When Ti4GaC2O in P-6m2 is calculated with r2SCAN meta-GGA, the unit-cell edge length a is 3.027 Å, the lattice parameter c is 11.85 Å, the density is 5.322 g/cc and the ⟨dNN⟩ is 2.203 Å.
We ran GGA-PBEsol on MgHg2ZnS4 in R3m and found that its unit-cell edge length a is 4.025 Å, its lattice parameter c is 39.50 Å, its density is 5.566 g/cc and its ⟨dNN⟩ is 2.426 Å.
When TlNiAlF6 in P312 ((0001) plane strained biaxially by +3.6%) is calculated with HSE06 hybrid DFT, the unit-cell edge length a is 5.346 Å, the lattice parameter c is 5.955 Å, the density is 4.551 g/cc, the ⟨dNN⟩ is 1.974 Å, the shortest center-to-vertex distance in the F coordination polyhedron is 1.837 Å and the first-shell F bond distance (max.) is 2.059 Å.
We ran r2SCAN+D3(BJ) on NbSiSe in P4/nmm ((001) plane strained biaxially by +1.6%) and found that its unit-cell edge length a is 3.473 Å, its lattice parameter c is 9.166 Å, its density is 6.008 g/cc, its ⟨dNN⟩ is 2.603 Å, its shortest center-to-vertex distance in the Se coordination polyhedron is 2.724 Å and its first-shell Se bond distance (max.) is 2.724 Å.
When La3Mg4Lu in P4/mmm ((001) plane strained biaxially by +0.75%) is calculated with r2SCAN meta-GGA, the unit-cell edge length a is 3.914 Å, the lattice parameter c is 15.71 Å, the density is 4.754 g/cc, the ⟨dNN⟩ is 3.366 Å, the shortest center-to-vertex distance in the La coordination polyhedron is 3.427 Å and the first-shell La bond distance (max.) is 4.057 Å.
When Pr2Fe2O3Se2 (I4/mmm) is measured, a = 4.045 Å. We ran GGA-PBEsol on Pr2Fe2O3Se2 in I4/mmm and found that its unit-cell edge length a is 3.938 Å, its lattice parameter c is 17.91 Å, its density is 7.170 g/cc, its ⟨dNN⟩ is 2.267 Å, its shortest center-to-vertex distance in the Pr coordination polyhedron is 2.305 Å and its first-shell Pr bond distance (max.) is 2.305 Å.
Experimentally, AgInTe2 (I-42d) has a = 6.42, c = 12.59 Å (chalcopyrite, 298 K) and a density of 6.12 g/cm³ (chalcopyrite, X-ray). When chalcopyrite AgInTe2 is calculated with r2SCAN meta-GGA, the unit-cell edge length a is 6.516 Å, the lattice parameter c is 12.84 Å, the density is 5.826 g/cc and the ⟨dNN⟩ is 2.801 Å.
We ran r2SCAN meta-GGA on Cu3SbTe4 in I-42m ((001) plane strained biaxially by +3%) and found that its unit-cell edge length a is 6.259 Å, its lattice parameter c is 11.64 Å, its density is 5.992 g/cc, its ⟨dNN⟩ is 2.619 Å, its shortest center-to-vertex distance in the Sb coordination polyhedron is 2.862 Å and its first-shell Sb bond distance (max.) is 2.862 Å.